Calculated properties

formula & symmetry & case & theory & remark & result & experiment \\
\hline
AgSbF2Br2 & P4mm, #99 & ε_biax = +1% in the (001) plane, all other strains zero & PBE+D3(BJ) & - & calculated band gap 0.0 eV & - \\
InAgRb2Cl6 double perovskite & - & lattice parameters set to Cs2AgInCl6 values & HSE06@PBE & - & calculated Eg (direct) 2.261 eV & - \\
Ga2Al2Ni7 & P-6m2, #187 & - & DFT (LDA) & - & density of states within about 0.4 eV of the Fermi energy 0.644 states/eV per atom & - \\
FeTiLa2O6 & R-3, #148 & - & HSE03 & - & net magnetization 0.4 μB/atom & - \\
La2YAl3O9 & P-3m1 & +0.8% uniaxial strain along [11-20] & DFT-r2SCAN & - & mh* (harmonic average over directions) 0.874 m_e; E(ε) − E(0) 0.774 meV/atom; stress along the uniaxial loading direction (positive for tension) 2.906 GPa & - \\
GeBi4Te7 & P-3m1, #164 & +2% equibiaxial strain in (0001) & rev-vdW-DF2 & doubtful: the gap is so narrow that the bands may be inverted & effective mass of electrons 0.11 m_e & GeBi4Te7 (P-3m1): electron mass = 0.27 m_e (298 K, conductivity mass, strongly degenerate n-type, plasma-edge reflectivity) \\
W2Nb3Si3 & P63/mcm, #193 & - & MACE-MPA-0 (machine-learned potential) & without LO-TO splitting & highest phonon wavenumber at q = 0 (without LO–TO splitting) 394 cm-1 & - \\
body-centered tetragonal ZnO & - & - & PBE+D3(BJ) & - & bulk modulus K 127 GPa & ZnO (wurtzite, P63mc): bulk modulus = 142.6 GPa \\
Ru4GeSi3 & R3 & - & DFT-PBE & - & lowest q = 0 optical phonon frequency ν_opt (minus sign if imaginary) 145.4 cm-1 & - \\
Mo2SSe3 & P3m1 & +2.4% uniaxial strain along [0001] & PBE+D3(BJ) & - & mh* (harmonic average over directions) 1.400 m_e; E(ε) − E(0) 1.620 meV/atom; stress along the uniaxial loading direction (positive for tension) 1.285 GPa & - \\
VTiTa2C4 & C2/m, #12 & -1% strain applied along the [010] axis & DFT-PBEsol & - & a 10.14 Å; unit cell dimension b 3.044 Å; c-axis lattice parameter 5.334 Å; density 10.42 g/cm3; average nearest-neighbor distance ⟨dNN⟩ 2.143 Å; smallest first-neighbour distance of vanadium 2.120 Å & - \\
ScNbH2 & Pmmm & +2.4% uniaxial strain along [100] & DFT-PBE & - & lowest q = 0 optical phonon frequency ν_opt (minus sign if imaginary) 138.3 cm-1 & - \\
Ti3ZrO8 & Cm, #8 & +2% strain applied along the [100] axis & r2SCAN+rVV10 & - & calculated band gap 2.7 eV & - \\
NiSi & Pmmn, #59 & +2.4% strain applied along the [010] axis & rev-vdW-DF2 & doubtful: it relaxed to a cell whose proportions differ from the given one's by over 8% & density of states within about 0.2 eV of the Fermi energy 0.297 states/eV per atom; avg. Fermi velocity vF 5.623 10⁵ m/s; E(ε) − E(0) 0.681 meV/atom; stress along the uniaxial loading direction (positive for tension) 0.409 GPa & - \\
Mo6AlSn & Pm-3 & - & DFT-PBE & - & V/N 16 Å3/atom & - \\
TiO2 & P3221, #154 & - & rigid-ion Morse (force field) & without LO-TO splitting & highest phonon wavenumber at q = 0 (without LO–TO splitting) 951 cm-1 & TiO2 (rutile, P42/mnm): highest zone-centre phonon = 24.78 THz (B2g mode, Raman scattering) \\
TiMoN2 & P63/mmc & -3% biaxial strain in the (0001) plane & DFT-PBE & - & a 2.776 Å; c-axis lattice parameter 11.31 Å; density 7.558 g/cm3; average nearest-neighbor distance ⟨dNN⟩ 2.127 Å; smallest first-neighbour distance of nitrogen 2.116 Å; largest N–ligand distance in the first coordination shell 2.159 Å & - \\
AlBaSiH & P3m1, #156 & +1% equibiaxial strain in (0001) & revPBE & - & calculated Eg (direct) 1.135 eV & - \\
SnCdS2 & P4mm, #99 & under 0.5 GPa & rev-vdW-DF2 & - & volume change -2.091 % & - \\
MnKRb2O3 & C2/m, #12 & - & PBE+U & - & net magnetization 0.0 μB/atom & - \\
CaH2GeO4 & I-42d & at 9 GPa & DFT-PBEsol & - & V/N 9 Å3/atom & - \\
Heusler MnNi2Ge & - & under 3 GPa & DFT-r2SCAN & - & density of states within about 0.2 eV of the Fermi energy 0.530 states/eV per atom; avg. Fermi velocity vF 5.062 10⁵ m/s; near-EF spin polarization -22.37 %; maximum atom-resolved spin moment 3.640 Bohr magnetons & - \\
Mn3Cd2O8 & C2/m, #12 & -3% equibiaxial strain in (010) & PBEsol+U & - & net magnetization 0.7 μB/atom & - \\
GeSi2O6 & C2, #5 & -1.5% equibiaxial strain in (100) & rigid-ion Morse (force field) & - & V/N 13 Å3/atom & - \\
AlSc3Zn2O8 & R-3m, #166 & +1% equibiaxial strain in (0001) & PET-MAD-S 1.6 (machine-learned potential) & - & E(ε) − E(0) 2.388 meV/atom; avg. in-plane stress (+ = tension) 3.359 GPa & - \\
Al3AsSb2 & P3m1, #156 & -1.5% equibiaxial strain in (11-20) & PBE0 & - & calculated Eg (direct) 1.616 eV & - \\
HgCd5S3Se3 & P3m1, #156 & - & DFT-HSE06 & - & calculated band gap 1.2 eV & - \\
Mg3Cu3P4 & P-43m, #215 & - & TPSS & - & density of states within about 0.2 eV of the Fermi energy 0.529 states/eV per atom & - \\
Fe3Ni2Co & P3m1, #156 & - & PET-OMat-S (machine-learned potential) & - & bulk modulus K 182 GPa & - \\
NiAl & Cmcm & - & DFT-PBEsol & - & V/N 12 Å3/atom & NiAl (Pm-3m): volume = 11.96 Å³/atom (diffraction) \\
AgLaSb2 & P4/nmm, #129 & - & DFT-PBEsol & - & V/N 26 Å3/atom & - \\
Fe2Ni3S2 & R-3m, #166 & - & SevenNet-l3i5 (machine-learned potential) & - & V/N 13 Å3/atom & - \\